C13H16N2O9 (P21) | r²SCAN+rVV10 shifted to the HSE06 gap | refractive index extrapolated to infinite wavelength: 1.66 | optical dielectric constant: 2.75 | index of refraction at 589 nm: 1.68 | optical anisotropy Δn in the long-wavelength limit: 0.208 | birefringence value (Δn) at λ = 589 nm: 0.232 | Vd: 36
Se7Sr5 (P-1) | r²SCAN+rVV10 shifted to the HSE06 gap | refractive index extrapolated to infinite wavelength: 2.28 | optical dielectric constant: 5.19 | index of refraction at 589 nm: 2.48 | optical anisotropy Δn in the long-wavelength limit: 0.453 | birefringence value (Δn) at λ = 589 nm: 0.670 | photon energy hν at the 1 per micron onset of direct absorption: 2.62 eV
PtSbAs (P213) | r²SCAN shifted to the HSE06 gap | refractive index extrapolated to infinite wavelength: 5.11 | optical dielectric constant: 26.1 | index of refraction at 589 nm: 5.42 | photon energy hν at the 1 per micron onset of direct absorption: 0.80 eV | calculated E_onset − Eg: 0.45 eV | photon energy hν at the 10 per micron onset of direct absorption: 1.11 eV
Ho3NbO7 (P-1) | r²SCAN shifted to the HSE06 gap | refractive index extrapolated to infinite wavelength: 2.05 | optical dielectric constant: 4.20 | index of refraction at 589 nm: 2.10 | optical anisotropy Δn in the long-wavelength limit: 0.065 | birefringence value (Δn) at λ = 589 nm: 0.072 | Vd: 32
In2O6SnSr (R3) | r²SCAN shifted to the HSE06 gap | refractive index extrapolated to infinite wavelength: 1.95 | optical dielectric constant: 3.81 | index of refraction at 589 nm: 2.00 | optical anisotropy Δn in the long-wavelength limit: 0.034 | birefringence value (Δn) at λ = 589 nm: 0.034 | Vd: 24
K2Sc2Se6Sn (C2/m) | r²SCAN+rVV10 shifted to the HSE06 gap | refractive index extrapolated to infinite wavelength: 2.53 | optical dielectric constant: 6.42 | index of refraction at 589 nm: 2.90 | optical anisotropy Δn in the long-wavelength limit: 0.344 | birefringence value (Δn) at λ = 589 nm: 0.651 | photon energy hν at the 1 per micron onset of direct absorption: 1.82 eV
AuC2Cs (P4/mmm) | r²SCAN shifted to the HSE06 gap | refractive index extrapolated to infinite wavelength: 1.94 | optical dielectric constant: 3.76 | index of refraction at 589 nm: 2.07 | optical anisotropy Δn in the long-wavelength limit: 0.639 | birefringence value (Δn) at λ = 589 nm: 0.874 | photon energy hν at the 1 per micron onset of direct absorption: 2.78 eV
CsKTlBi (F-43m) | r²SCAN+rVV10 shifted to the HSE06 gap | refractive index extrapolated to infinite wavelength: 3.77 | optical dielectric constant: 14.2 | index of refraction at 589 nm: 3.64 | photon energy hν at the 1 per micron onset of direct absorption: 1.12 eV | calculated E_onset − Eg: 0.97 eV | photon energy hν at the 10 per micron onset of direct absorption: 1.22 eV
AsFeTe (P21) | r²SCAN shifted to the HSE06 gap | refractive index extrapolated to infinite wavelength: 4.35 | optical dielectric constant: 18.9 | index of refraction at 589 nm: 5.02 | optical anisotropy Δn in the long-wavelength limit: 0.125 | birefringence value (Δn) at λ = 589 nm: 0.334 | photon energy hν at the 1 per micron onset of direct absorption: 1.46 eV
C10H12N4O2SZn (P-1) | r²SCAN+rVV10 shifted to the HSE06 gap | refractive index extrapolated to infinite wavelength: 1.91 | optical dielectric constant: 3.64 | index of refraction at 589 nm: 2.04 | optical anisotropy Δn in the long-wavelength limit: 0.597 | birefringence value (Δn) at λ = 589 nm: 0.838 | photon energy hν at the 1 per micron onset of direct absorption: 2.95 eV
MnO4Y (I41/amd) | r²SCAN+U shifted to the HSE06 gap | refractive index extrapolated to infinite wavelength: 2.09 | optical dielectric constant: 4.37 | index of refraction at 589 nm: 2.17 | optical anisotropy Δn in the long-wavelength limit: 0.209 | birefringence value (Δn) at λ = 589 nm: 0.237 | Vd: 17
Bi2S2Te (R3m) | r²SCAN+rVV10 shifted to the HSE06 gap | refractive index extrapolated to infinite wavelength: 3.97 | optical dielectric constant: 15.7 | index of refraction at 589 nm: 5.12 | optical anisotropy Δn in the long-wavelength limit: 0.305 | birefringence value (Δn) at λ = 589 nm: 0.655 | photon energy hν at the 1 per micron onset of direct absorption: 1.30 eV
ErLiSe2 (R-3m) | r²SCAN shifted to the HSE06 gap | refractive index extrapolated to infinite wavelength: 2.45 | optical dielectric constant: 5.99 | index of refraction at 589 nm: 2.60 | optical anisotropy Δn in the long-wavelength limit: 0.106 | birefringence value (Δn) at λ = 589 nm: 0.143 | photon energy hν at the 1 per micron onset of direct absorption: 3.73 eV
BaGe6N8 (Imm2) | r²SCAN shifted to the HSE06 gap | refractive index extrapolated to infinite wavelength: 2.19 | optical dielectric constant: 4.79 | index of refraction at 589 nm: 2.25 | optical anisotropy Δn in the long-wavelength limit: 0.039 | birefringence value (Δn) at λ = 589 nm: 0.050 | Vd: 27
alpha-MgH2 (P42/mnm) | r²SCAN shifted to the HSE06 gap | refractive index extrapolated to infinite wavelength: 1.85 | optical dielectric constant: 3.41 | index of refraction at 589 nm: 1.89 | optical anisotropy Δn in the long-wavelength limit: 0.010 | birefringence value (Δn) at λ = 589 nm: 0.010 | Vd: 25 [measured: refractive index 1.95 (alpha, rutile type, at 589.3 nm, in the basal plane, optical measurement)]
Cl8KRb2W (P-1) | r²SCAN+U+rVV10 shifted to the HSE06 gap | refractive index extrapolated to infinite wavelength: 1.91 | optical dielectric constant: 3.66 | index of refraction at 589 nm: 1.88 | optical anisotropy Δn in the long-wavelength limit: 0.157 | birefringence value (Δn) at λ = 589 nm: 0.123 | photon energy hν at the 1 per micron onset of direct absorption: 1.54 eV
GdLi4O6Sb (C2) | r²SCAN shifted to the HSE06 gap | refractive index extrapolated to infinite wavelength: 1.82 | optical dielectric constant: 3.30 | index of refraction at 589 nm: 1.84 | optical anisotropy Δn in the long-wavelength limit: 0.051 | birefringence value (Δn) at λ = 589 nm: 0.054 | Vd: 44
Cl2F4IrRb2 (C2/m) | r²SCAN shifted to the HSE06 gap | refractive index extrapolated to infinite wavelength: 1.67 | optical dielectric constant: 2.79 | index of refraction at 589 nm: 1.72 | optical anisotropy Δn in the long-wavelength limit: 0.132 | birefringence value (Δn) at λ = 589 nm: 0.155 | photon energy hν at the 1 per micron onset of direct absorption: 2.29 eV
AuBr2Cl3Cs6 (C2/m) | r²SCAN+rVV10 shifted to the HSE06 gap | refractive index extrapolated to infinite wavelength: 1.70 | optical dielectric constant: 2.89 | index of refraction at 589 nm: 1.75 | optical anisotropy Δn in the long-wavelength limit: 0.002 | birefringence value (Δn) at λ = 589 nm: 0.005 | Vd: 21
RbOsNbO6 (Cm) | r²SCAN shifted to the HSE06 gap | refractive index extrapolated to infinite wavelength: 2.59 | optical dielectric constant: 6.70 | index of refraction at 589 nm: 3.85 | optical anisotropy Δn in the long-wavelength limit: 0.531 | birefringence value (Δn) at λ = 589 nm: 3.018 | photon energy hν at the 1 per micron onset of direct absorption: 1.41 eV
C6Cs2IrLiN6 (Fm-3m) | r²SCAN shifted to the HSE06 gap | refractive index extrapolated to infinite wavelength: 1.69 | optical dielectric constant: 2.87 | index of refraction at 589 nm: 1.72 | Vd: 43 | photon energy hν at the 1 per micron onset of direct absorption: 7.11 eV | calculated E_onset − Eg: 0.44 eV
AgInTe3Zr (P21/m) | r²SCAN+rVV10 shifted to the HSE06 gap | refractive index extrapolated to infinite wavelength: 4.42 | optical dielectric constant: 19.5 | index of refraction at 589 nm: 3.91 | optical anisotropy Δn in the long-wavelength limit: 0.668 | birefringence value (Δn) at λ = 589 nm: 0.162 | photon energy hν at the 1 per micron onset of direct absorption: 0.33 eV
CaCoO8Te2 (Cmmm) | r²SCAN+U shifted to the HSE06 gap | refractive index extrapolated to infinite wavelength: 2.00 | optical dielectric constant: 4.01 | index of refraction at 589 nm: 2.08 | optical anisotropy Δn in the long-wavelength limit: 0.170 | birefringence value (Δn) at λ = 589 nm: 0.202 | photon energy hν at the 1 per micron onset of direct absorption: 2.64 eV
BaCeLiO3 (Cmcm) | r²SCAN+U shifted to the HSE06 gap | refractive index extrapolated to infinite wavelength: 1.93 | optical dielectric constant: 3.71 | index of refraction at 589 nm: 1.98 | optical anisotropy Δn in the long-wavelength limit: 0.049 | birefringence value (Δn) at λ = 589 nm: 0.055 | photon energy hν at the 1 per micron onset of direct absorption: 2.56 eV